compound, space group, system, functional, remark, result, observed
TaRhAu, I4mm, -3.6% biaxial strain in the (001) plane, r²SCAN, -, cell length a 3.245 Å; unit cell dimension c 9.026 Å; calculated density 16.80 g cm⁻³; avg. NN distance r_NN 2.677 Å; minimum first-shell distance around Ta 2.611 Å; d_max from Ta to its first coordination shell 3.267 Å, -
triclinic C12H7NO3, P-1, at 3 GPa, HSE06+D3, -, cell length a 6.557 Å; lattice parameter b 6.498 Å; unit cell dimension c 10.14 Å; calculated density 1.793 g cm⁻³; avg. NN distance r_NN 1.175 Å; minimum first-shell distance around C 1.077 Å, -
cubic O7Sc2Ti2, Fd-3m, -, r²SCAN, -, cell length a 9.818 Å; calculated density 4.178 g cm⁻³; avg. NN distance r_NN 1.987 Å, -
CrFe5Al2, I4/mmm, -, PBEsol, -, cell length a 3.939 Å; unit cell dimension c 11.32 Å; calculated density 7.284 g cm⁻³; avg. NN distance r_NN 2.404 Å; minimum first-shell distance around Al 2.465 Å; d_max from Al to its first coordination shell 2.836 Å, -
monoclinic Ge5Sn, P2_1/m, +0.5% biaxial strain in the (001) plane, r²SCAN, -, cell length a 7.189 Å; lattice parameter b 4.142 Å; unit cell dimension c 10.06 Å; calculated density 5.342 g cm⁻³; avg. NN distance r_NN 2.492 Å; minimum first-shell distance around Sn 2.604 Å, -
triclinic Cu2HgSe2SnTe2, P1, -, r²SCAN, -, cell length a 6.054 Å; lattice parameter b 6.067 Å; unit cell dimension c 7.321 Å; calculated density 6.509 g cm⁻³; avg. NN distance r_NN 2.522 Å, -
monoclinic GeS4Sc5Se, C2/m, -, r²SCAN, -, cell length a 11.91 Å; lattice parameter b 5.260 Å; unit cell dimension c 7.518 Å; calculated density 3.754 g cm⁻³; avg. NN distance r_NN 2.619 Å; β (conventional cell) 108.5 deg, -
rhombohedral BiCsInK, R3m, at 0.5 GPa, HSE06, -, cell length a 5.312 Å; unit cell dimension c 21.31 Å; calculated density 4.743 g cm⁻³; avg. NN distance r_NN 3.416 Å; minimum first-shell distance around Cs 3.704 Å; d_max from Cs to its first coordination shell 3.888 Å, -
monoclinic Ag2Al2S3Te, C2, +1.6% uniaxial strain along [001], HSE06, -, cell length a 12.02 Å; lattice parameter b 5.797 Å; unit cell dimension c 6.124 Å; calculated density 4.350 g cm⁻³; avg. NN distance r_NN 2.384 Å; minimum first-shell distance around Al 2.264 Å, -
Y3RuSn3Ge2, P-62m, -, r²SCAN, -, cell length a 7.445 Å; unit cell dimension c 4.206 Å; calculated density 7.150 g cm⁻³; avg. NN distance r_NN 2.884 Å; minimum first-shell distance around Y 3.043 Å; d_max from Y to its first coordination shell 3.383 Å, -
BaCaPb4, Pnma, +4.5% biaxial strain in the (010) plane, r²SCAN, -, cell length a 9.947 Å; lattice parameter b 7.003 Å; unit cell dimension c 12.33 Å; calculated density 7.783 g cm⁻³; avg. NN distance r_NN 3.275 Å; minimum first-shell distance around Ca 3.232 Å, -
orthorhombic CoGeHf, Pnma, -, r²SCAN, -, cell length a 6.446 Å; lattice parameter b 3.887 Å; unit cell dimension c 7.126 Å; calculated density 11.53 g cm⁻³; avg. NN distance r_NN 2.487 Å; minimum first-shell distance around Hf 2.715 Å, -
VFe2Pt2, C2/m, -1% uniaxial strain along [010], PBEsol, doubtful, cell length a 8.363 Å; lattice parameter b 3.691 Å; unit cell dimension c 5.954 Å; calculated density 14.00 g cm⁻³; avg. NN distance r_NN 2.606 Å; minimum first-shell distance around Fe 2.609 Å, -
C16H22Br6F2N2Sn, P-1, -, HSE06+D3, -, cell length a 7.308 Å; lattice parameter b 8.176 Å; unit cell dimension c 11.11 Å; calculated density 2.360 g cm⁻³; avg. NN distance r_NN 1.325 Å, -
Ta4VPd, Amm2, +3% uniaxial strain along [100], r²SCAN, -, cell length a 3.345 Å; lattice parameter b 4.596 Å; unit cell dimension c 13.14 Å; calculated density 14.49 g cm⁻³; avg. NN distance r_NN 2.720 Å; minimum first-shell distance around Ta 2.658 Å, -
ZrTaSnS6, Cm, -, r²SCAN+D3(BJ), -, cell length a 13.28 Å; lattice parameter b 3.557 Å; unit cell dimension c 8.618 Å; calculated density 4.909 g cm⁻³; avg. NN distance r_NN 2.497 Å; β (conventional cell) 104.2 deg, -
tetragonal ordered Pt3In0.5Al0.5, P4/mmm, -, r²SCAN, -, cell length a 3.956 Å; unit cell dimension c 7.917 Å; calculated density 17.59 g cm⁻³; avg. NN distance r_NN 2.746 Å, -
orthorhombic CdCsPrSe3, Cmcm, -, PBEsol, -, cell length a 4.336 Å; lattice parameter b 15.78 Å; unit cell dimension c 11.21 Å; calculated density 5.400 g cm⁻³; avg. NN distance r_NN 2.833 Å; minimum first-shell distance around Se 2.593 Å, "a = 4.356, b = 15.747, c = 11.348 Å (153 K, diffraction, on the paper's own axes), density 5.318 g/cm³ (orthorhombic, 153 K, calculated from X-ray cell)"
monoclinic HfLi2N6Zr3, Cm, -, HSE06, -, cell length a 16.44 Å; lattice parameter b 3.232 Å; unit cell dimension c 5.601 Å; calculated density 6.527 g cm⁻³; avg. NN distance r_NN 2.179 Å; β (conventional cell) 109.8 deg, -
orthorhombic Ga4Nb3, Immm, -, PBEsol, -, cell length a 3.380 Å; lattice parameter b 3.886 Å; unit cell dimension c 17.12 Å; calculated density 8.237 g cm⁻³; avg. NN distance r_NN 2.503 Å, -
monoclinic NSr, C2/m, -, r²SCAN, -, cell length a 13.58 Å; lattice parameter b 3.773 Å; unit cell dimension c 6.738 Å; calculated density 3.923 g cm⁻³; avg. NN distance r_NN 2.235 Å; β (conventional cell) 94.77 deg, "a = 13.46, b = 3.81, c = 6.723 Å (diffraction, on the paper's own axes)"
rhombohedral As2CuK4Rb, R-3m, -, HSE06, -, cell length a 5.746 Å; unit cell dimension c 26.92 Å; calculated density 2.946 g cm⁻³; avg. NN distance r_NN 3.032 Å, -
monoclinic CoFe5Ni, Cm, -, r²SCAN, -, cell length a 9.062 Å; lattice parameter b 2.842 Å; unit cell dimension c 6.338 Å; calculated density 8.167 g cm⁻³; avg. NN distance r_NN 2.452 Å; β (conventional cell) 98.70 deg, -
tetragonal Ru3Ta2Ti2W, P4mm, -, r²SCAN, -, cell length a 3.135 Å; unit cell dimension c 12.57 Å; calculated density 12.70 g cm⁻³; avg. NN distance r_NN 2.692 Å, -